DFT results

triclinic SnGa2BaSe6 (space group P1, #1) by HSE06 hybrid DFT => calculated E_gap 2.51 eV; vs expt.: SnGa2BaSe6 (trigonal, R3): band gap = 1.95 eV
CaGd2 (space group Fd-3m) by DFT (PBE) => calculated E_gap 0.00 eV
NiAs-type magnesium polonide by r2SCAN+rVV10 => ΔE_f -0.72 eV per atom
rock salt lutetium monoselenide (space group Fm-3m, #225) by DFT (PBE) => average volume per atom 22.4 Å³/atom; vs expt.: volume = 21.67 Å³/atom (diffraction)
tetragonal Ag2EuSi2 (space group I4/mmm, #139) by r2SCAN meta-GGA => ΔE_f -0.38 eV per atom
hexagonal Be3Li4Ge2O9 (space group P63cm, #185) by r2SCANh => average volume per atom 7.8 Å³/atom
Li2HgGeSe4 (space group Pc) by r2SCAN meta-GGA => clamped-ion permittivity ε_∞ computed with the r2SCAN functional 5.92
Sc2UO6 (space group P42/mnm) by DFT (PBE) => density 5.96 g/cm³, energy above the convex hull of competing phases -22 meV/atom, cohesive energy 7.05 eV per atom
tetragonal Gd2VO8As (space group I-4m2, #119) by r2SCAN meta-GGA (remark: the magnetic order is undecided) => total magnetic moment per atom 0.00 Bohr magnetons per atom
monoclinic FeCl2F (space group Cc, #9) by r2SCAN+U+rVV10 => total magnetic moment per atom 0.00 Bohr magnetons per atom
tetragonal ZnMgTl2F6 (space group P4/mmm, #123) by r2SCAN meta-GGA => ΔE_f -2.71 eV per atom
monoclinic Sn2MnLi4O7 (space group C2/c, #15) by r2SCAN+U => density 5.11 g/cm³, energy above the convex hull of competing phases 25 meV/atom
hexagonal Pt13Na3B2 (space group P6/mmm, #191) by r2SCAN meta-GGA => total magnetic moment per atom 0.00 Bohr magnetons per atom
monoclinic Ta4AsTe5 (space group C2/m, #12) by r2SCAN+rVV10 => density 9.31 g/cm³, energy above the convex hull of competing phases 64 meV/atom, cohesive energy 5.30 eV per atom, density of states at the Fermi energy 0.41 per eV per atom
tetragonal MnNaP (space group P4/nmm, #129), transition: Néel by r2SCAN linear response => mean-field T_N from linear-response exchange constants 1330 K, paramagnetic Curie temperature θ_p from linear-response theory -3061 K, spin-wave bandwidth (linear response) 163 meV
rhombohedral cesium oxide (space group R-3m, #166) by vdW-DF3-opt2 => average volume per atom 32.6 Å³/atom
tetragonal Sr2Cs3Cl7 (space group I4/mmm, #139) by r2SCAN meta-GGA => clamped-ion permittivity ε_∞ computed with the r2SCAN functional 2.38
orthorhombic TiUC2 (space group Pnma, #62) by r2SCAN+rVV10 => average volume per atom 12.7 Å³/atom
orthorhombic Pt3Tl2Se4 (space group Cmmm, #65) by r2SCAN+rVV10 => ΔE_f -0.40 eV per atom
monoclinic Al2HgO4 (space group C2/m, #12) by an optimally tuned hybrid (PBE-based, with a spin-orbit correction) => calculated difference between the minimum direct gap and the fundamental gap with the optimally tuned hybrid functional 0.02 eV
Cs3Sn2I9 (space group P3m1) by r2SCAN+rVV10 => total magnetic moment per atom 0.00 Bohr magnetons per atom
monoclinic chromium vanadate (space group Cc, #9) by HSE06+D3 => largest local moment 2.38 μ_B, net magnetization 0.59 T, FM stabilisation energy against the most favourable competing order 2 meV per magnetic atom; vs expt.: CrVO4 (CrVO4 type, Cmcm): ordered moment = 2.1 μB (for Cr, neutron diffraction)
Mn2(OH)F3 (space group Pm) by r2SCAN+U+rVV10 => ΔE_f -2.43 eV per atom
CsCl-type CdLa (space group Pm-3m, #221) by r2SCAN meta-GGA => density 6.88 g/cm³, cohesive energy 2.87 eV per atom, density of states at the Fermi energy 0.99 per eV per atom
tetragonal Co4Fe4C (space group I4/mmm, #139) by r2SCAN meta-GGA => total magnetic moment per atom 1.99 Bohr magnetons per atom
orthorhombic CrTiSc2C4 (space group Immm, #71), spin-restricted by r2SCAN meta-GGA => ΔE_f -0.49 eV per atom
tetragonal Mg2Cs3F7 (space group I4/mmm, #139) by r2SCAN meta-GGA => density 4.77 g/cm³, energy above the convex hull of competing phases 31 meV/atom, cohesive energy 4.35 eV per atom
monoclinic MoGa3O6 (space group Cm, #8) by r2SCAN+U => ΔE_f -2.11 eV per atom
rhombohedral potassium nonachloroditungstate(III) (space group R3m, #160) by r2SCAN meta-GGA => ΔE_f -1.55 eV per atom; vs expt.: K3W2Cl9 (P63/m): formation enthalpy = -1.743 eV/atom (298 K, combustion and solution calorimetry)
tetragonal AlHf2 (space group I4/mcm, #140) by r2SCAN meta-GGA => density 10.50 g/cm³, energy above the convex hull of competing phases 37 meV/atom, cohesive energy 5.75 eV per atom, density of states at the Fermi energy 0.87 per eV per atom; vs expt.: density = 10.283 g/cm³ (X-ray)
trigonal GdLa3O6 (space group P3m1, #156) by r2SCAN meta-GGA => density 7.01 g/cm³, energy above the convex hull of competing phases 21 meV/atom, cohesive energy 6.96 eV per atom
monoclinic NaSbSe2 (space group C2/c, #15) by HSE06 hybrid DFT => calculated minimum direct band gap 1.14 eV; vs expt.: NaSbSe2 (Fm-3m): band gap = 1.3 eV (298 K, approximate)